First-principles data

## zinc-blende GaN in F-43m
r²SCAN results
remark: without LO-TO splitting
maximum zone-center phonon frequency (no LO-TO splitting): 546 cm^-1
experiment: highest zone-centre phonon 552 cm⁻¹

## Fe1 Ni2 in #139
EAM (force field) results
remark: without LO-TO splitting
maximum zone-center phonon frequency (no LO-TO splitting): 431 cm^-1